PET-OMat-S (machine-learned potential) run on rocksalt burnt lime (Fm-3m), under 9 GPa pressure (remark: without LO-TO splitting) finished: top zone-centre optical mode = 306 1/cm [lab value: CaO (Fm-3m) at ambient pressure: highest zone-centre phonon 311 cm⁻¹]
CHGNet 0.3.0 (machine-learned potential) run on zinc-blende InP (F-43m) (remark: without LO-TO splitting) finished: top zone-centre optical mode = 192 1/cm [lab value: highest zone-centre phonon 306.9 cm⁻¹ (zinc blende (B3), confocal micro-Raman)]
GGA-PBEsol run on B3Al5N8 (Pm) (remark: without LO-TO splitting) finished: top zone-centre optical mode = 986 1/cm
GGA-PBEsol run on Al3P2As (P3m1) (remark: without LO-TO splitting) finished: top zone-centre optical mode = 434 1/cm
GGA-PBEsol run on Rh3Si2 (P-3m1), (0001) biaxial strain, ε = +1% (remark: without LO-TO splitting) finished: top zone-centre optical mode = 354 1/cm
MACE-MPA-0 (machine-learned potential) run on K3TaNb2O9 (P4mm) (remark: without LO-TO splitting) finished: top zone-centre optical mode = 832 1/cm
GGA-PBE run on orthorhombic sodium borofluoride, (001) in-plane biaxial strain of +2%, no out-of-plane cell relaxation (remark: without LO-TO splitting) finished: top zone-centre optical mode = 1046 1/cm
PET-MAD-S 1.6 (machine-learned potential) run on LiAgF2 (Cm) (remark: without LO-TO splitting) finished: top zone-centre optical mode = 512 1/cm
GGA-PBEsol run on K2Ag2SeTe (P4mm) (remark: without LO-TO splitting) finished: top zone-centre optical mode = 143 1/cm
GGA-PBEsol run on Ag2InGe (Fm-3m) (remark: without LO-TO splitting) finished: top zone-centre optical mode = 116 1/cm
LDA run on Sn2TeS (P4/mmm), on the lattice of Pb2TeS (remark: without LO-TO splitting) finished: top zone-centre optical mode = 90 1/cm
MACE-MPA-0+D3(BJ) (machine-learned potential) run on Cs2Zn3N2Te (P6/mmm) (remark: without LO-TO splitting) finished: top zone-centre optical mode = 685 1/cm
GGA-PBEsol run on beta-trigermanium tetranitride, (0001) biaxial strain, ε = +1% (remark: without LO-TO splitting) finished: top zone-centre optical mode = 874 1/cm [lab value: unstrained Ge3N4 (Fd-3m): highest zone-centre phonon 856 cm⁻¹ (powder, Raman spectroscopy)]
r²SCAN run on GeAsSe, two-dimensional (2D) nanosheet, isotropic in-plane strain of +3% (remark: without LO-TO splitting) finished: top zone-centre optical mode = 316 1/cm
PET-OMAD-S (machine-learned potential) run on zinc silicon nitride (P3m1), under 6 GPa pressure (remark: without LO-TO splitting) finished: top zone-centre optical mode = 1027 1/cm
MACE-MPA-0+D3(BJ) (machine-learned potential) run on CuPt-ordered InGaP2 (R3m), (0001) biaxial strain, ε = -0.75% (remark: without LO-TO splitting) finished: top zone-centre optical mode = 356 1/cm [lab value: unstrained InGaP2 (alloy, F-43m): highest zone-centre phonon 372 cm⁻¹ (infrared transmission)]
vdW-DF2 run on In3P2As (I-4m2) (remark: without LO-TO splitting) finished: top zone-centre optical mode = 281 1/cm
GGA-PBEsol run on Mg4GeSnO8 (P2/m), using the Mg4HfSnO8 cell parameters (remark: without LO-TO splitting) finished: top zone-centre optical mode = 652 1/cm
GGA-PBE run on ScAlN2 (P4/mmm) (remark: without LO-TO splitting) finished: top zone-centre optical mode = 619 1/cm
GGA-PBEsol run on LiSrGaP2 (I-4m2) (remark: without LO-TO splitting) finished: top zone-centre optical mode = 442 1/cm
GGA-PBEsol run on GeSiO4 (Pmn21) (remark: without LO-TO splitting) finished: top zone-centre optical mode = 894 1/cm
PET-OMat-S (machine-learned potential) run on cubic zinc monosulfide, (001) in-plane biaxial strain of -3.6%, no out-of-plane cell relaxation (remark: without LO-TO splitting) finished: top zone-centre optical mode = 300 1/cm [lab value: unstrained ZnS (F-43m): highest zone-centre phonon 277 cm⁻¹ (Raman scattering at room temperature)]
GGA-PBE run on Cu3Au-type PdCu3 (remark: without LO-TO splitting) finished: top zone-centre optical mode = 230 1/cm
SevenNet-l3i5 (machine-learned potential) run on CsVBr3 (P63/mmc) (remark: not the ground state; without LO-TO splitting) finished: top zone-centre optical mode = 211 1/cm
MACE-MPA-0 (machine-learned potential) run on LiAg3Cl4 (C2/m) (remark: without LO-TO splitting) finished: top zone-centre optical mode = 204 1/cm
LDA run on B1 lead monosulfide, (001) biaxial strain, ε = -1% (remark: without LO-TO splitting) finished: top zone-centre optical mode = 80 1/cm [lab value: unstrained PbS (Fm-3m): highest zone-centre phonon 65.04 cm⁻¹ (300 K, zone-centre TO phonon)]
r²SCAN run on osbornite (titanium(III) nitride), (001) biaxial strain, ε = -4.5% (remark: without LO-TO splitting) finished: top zone-centre optical mode = 673 1/cm
r²SCAN run on zincblende aluminium arsenide, (001) biaxial strain, ε = -3% (remark: without LO-TO splitting) finished: top zone-centre optical mode = 377 1/cm [lab value: unstrained AlAs (zinc blende, F-43m): highest zone-centre phonon 363 cm⁻¹ (Raman)]
MACE-MPA-0 (machine-learned potential) run on CdZn2STe2 (Cm) (remark: without LO-TO splitting) finished: top zone-centre optical mode = 260 1/cm
MACE-MPA-0 (machine-learned potential) run on niobium monophosphide (I41md), (001) biaxial strain, ε = -0.5% (remark: without LO-TO splitting) finished: top zone-centre optical mode = 284 1/cm [lab value: unstrained NbP (I41md): highest zone-centre phonon 391 cm⁻¹ (single crystal, Raman at room temperature)]
GGA-PBEsol run on Be (P63/mmc), at 12 GPa (remark: without LO-TO splitting) finished: top zone-centre optical mode = 781 1/cm
PET-OMat-S (machine-learned potential) run on RuCo2Ni (P4/mmm) (remark: not the ground state; without LO-TO splitting) finished: top zone-centre optical mode = 235 1/cm